Calculated properties

According to PET-OMAD-S (machine-learned potential), cubic AlRhRuHf [F-43m, cubic] has a shear modulus (VRH average) of 106.2 GPa, an isotropic Young's modulus in the Voigt–Reuss–Hill (VRH) scheme of 270.8 GPa, a C11 of 352.3 GPa, a C12 of 124.7 GPa, a C44 of 101.4 GPa and a ν (Hill average) of 0.275. According to SevenNet-l3i5 (machine-learned potential), monoclinic AlSc2YN4 [Pm, monoclinic] has a shear modulus (VRH average) of 51.03 GPa, an isotropic Young's modulus in the Voigt–Reuss–Hill (VRH) scheme of 135.8 GPa, a ν (Hill average) of 0.331, a longitudinal sound velocity vl (polycrystalline) of 7.150 km/s, a polycrystalline transverse sound velocity of 3.595 km/s and a θD from the mean sound velocity of 500.9 K. At the LDA level, orthorhombic Sn3PbTe2Se2 [Cmmm, orthorhombic] shows a shear modulus (VRH average) of 32.86 GPa, an isotropic Young's modulus in the Voigt–Reuss–Hill (VRH) scheme of 81.82 GPa, a maximum phonon frequency at Γ (simulation cell) of 137.7 cm^-1, a ν (Hill average) of 0.245, a longitudinal sound velocity vl (polycrystalline) of 3.704 km/s and a polycrystalline transverse sound velocity of 2.153 km/s. According to PET-OMAD-S (machine-learned potential), orthorhombic AuPdCuMg [Pmmm, orthorhombic] has a shear modulus (VRH average) of 54.19 GPa, an isotropic Young's modulus in the Voigt–Reuss–Hill (VRH) scheme of 142.8 GPa, a ν (Hill average) of 0.317, a longitudinal sound velocity vl (polycrystalline) of 4.276 km/s, a polycrystalline transverse sound velocity of 2.212 km/s and a θD from the mean sound velocity of 301.2 K. According to PET-OMAD-S (machine-learned potential), hexagonal magnesium silver antimonide [P63mc, hexagonal] has a shear modulus (VRH average) of 7.16 GPa, an isotropic Young's modulus in the Voigt–Reuss–Hill (VRH) scheme of 20.71 GPa, a C11 of 87.12 GPa, a C12 of 85.84 GPa, a C13 of 37.22 GPa and a C33 of 96.90 GPa. Experimentally, MgAgSb (I-4c2) has a Young's modulus of 55 GPa (polycrystal, nanostructure, indentation). At the MACE-MPA-0 (machine-learned potential) level, tetragonal Mg3Pt2Rh [P4/mmm, tetragonal] shows a shear modulus (VRH average) of 33.88 GPa, an isotropic Young's modulus in the Voigt–Reuss–Hill (VRH) scheme of 92.58 GPa, a C11 of 121.8 GPa, a C12 of 114.1 GPa, a C13 of 102.8 GPa and a C33 of 161.3 GPa. According to GGA-PBEsol, tetragonal Tl2SeBr6 [I4/m, tetragonal] has a shear modulus (VRH average) of 4.98 GPa, an isotropic Young's modulus in the Voigt–Reuss–Hill (VRH) scheme of 13.71 GPa, a C11 of 32.35 GPa, a C12 of 8.63 GPa, a C13 of 15.05 GPa and a C33 of 26.26 GPa. At the SevenNet-0 (machine-learned potential) level, cubic Cu3SbTe4 [P-43m, cubic] shows a shear modulus (VRH average) of 7.67 GPa, an isotropic Young's modulus in the Voigt–Reuss–Hill (VRH) scheme of 21.74 GPa, a C11 of 49.23 GPa, a C12 of 41.23 GPa, a C44 of 11.83 GPa and a maximum phonon frequency at Γ (simulation cell) of 167.3 cm^-1. At the PET-OMAD-S (machine-learned potential) level, orthorhombic TiSi2C3 [Pmm2, orthorhombic] shows a shear modulus (VRH average) of 88.12 GPa, an isotropic Young's modulus in the Voigt–Reuss–Hill (VRH) scheme of 229.3 GPa, a ν (Hill average) of 0.301, a longitudinal sound velocity vl (polycrystalline) of 9.470 km/s, a polycrystalline transverse sound velocity of 5.052 km/s and a θD from the mean sound velocity of 750.4 K. At the CHGNet 0.3.0 (machine-learned potential) level, RbNiBiF6 [P3] shows a shear modulus (VRH average) of 8.21 GPa, an isotropic Young's modulus in the Voigt–Reuss–Hill (VRH) scheme of 20.43 GPa, a C11 of 33.56 GPa, a C12 of 11.39 GPa, a C13 of 7.02 GPa and a C33 of 14.23 GPa. According to PET-OMat-S (machine-learned potential), triclinic GaAlIn2B2N6 [P1, triclinic] has a shear modulus (VRH average) of 71.08 GPa, an isotropic Young's modulus in the Voigt–Reuss–Hill (VRH) scheme of 184.4 GPa, a ν (Hill average) of 0.297, a longitudinal sound velocity vl (polycrystalline) of 6.872 km/s, a polycrystalline transverse sound velocity of 3.692 km/s and a θD from the mean sound velocity of 544.3 K. According to PET-MAD-S 1.6 (machine-learned potential), tetragonal Cu2AgAu [I4/mmm, tetragonal] has a shear modulus (VRH average) of 36.95 GPa, an isotropic Young's modulus in the Voigt–Reuss–Hill (VRH) scheme of 100.8 GPa, a C11 of 177.6 GPa, a C12 of 96.76 GPa, a C13 of 113.0 GPa and a C33 of 128.0 GPa. At the MACE-MPA-0 (machine-learned potential) level, orthorhombic Co2PtFe3 [Cmmm, orthorhombic] (remark: doubtful: it relaxed to a cell whose proportions differ from the given one's by over 8%) shows a shear modulus (VRH average) of 54.07 GPa, an isotropic Young's modulus in the Voigt–Reuss–Hill (VRH) scheme of 147.6 GPa, a ν (Hill average) of 0.365, a longitudinal sound velocity vl (polycrystalline) of 4.888 km/s, a polycrystalline transverse sound velocity of 2.255 km/s and a θD from the mean sound velocity of 325.9 K. According to PET-MAD-S 1.6 (machine-learned potential), rhombohedral AgCa2LiF6 [R3, rhombohedral] has a shear modulus (VRH average) of 18.06 GPa, an isotropic Young's modulus in the Voigt–Reuss–Hill (VRH) scheme of 49.06 GPa, a C11 of 89.03 GPa, a C12 of 54.34 GPa, a C13 of 45.36 GPa and a C33 of 64.47 GPa. According to SevenNet-0 (machine-learned potential), Zn3SSeTe [Cm] has a shear modulus (VRH average) of 18.18 GPa, an isotropic Young's modulus in the Voigt–Reuss–Hill (VRH) scheme of 49.18 GPa, a ν (Hill average) of 0.353, a longitudinal sound velocity vl (polycrystalline) of 4.019 km/s, a polycrystalline transverse sound velocity of 1.916 km/s and a θD from the mean sound velocity of 221.5 K. According to PET-OMat-S+D3(BJ) (machine-learned potential), triclinic Cu2TeI5Br [P1, triclinic] has a shear modulus (VRH average) of 8.44 GPa, an isotropic Young's modulus in the Voigt–Reuss–Hill (VRH) scheme of 21.97 GPa, a maximum phonon frequency at Γ (simulation cell) of 198.5 cm^-1, a mixing energy relative to Cu2TeBr6 and Cu2TeI6 in the R-3 structure of 1.691 meV per atom and a ν (Hill average) of 0.301.